Hg4SeTe3 (P3m1, No. 156)
functional: HSE06
calculated electronic band gap: 0.00 eV

cubic perovskite BaPbO3
functional: r2SCAN+rVV10
mean atomic volume: 15.6 A^3/atom
measured: BaPbO3 (C2/m): volume 15.47 Å³/atom (diffraction)

Rb2K2AgAuP2 (C2, No. 5), 1 + 1 superlattice
functional: r2SCAN
remark: doubtful: two programs disagree under PBEsol
hole eff. mass (directional harmonic avg.): 2.149 mₑ

Ag2Zn2InGa (Pm, No. 6)
functional: MACE-MPA-0 (machine-learned potential)
remark: doubtful: it relaxed to a cell whose proportions differ from the given one's by over 8%
formation energy per atom: 0.02 eV/atom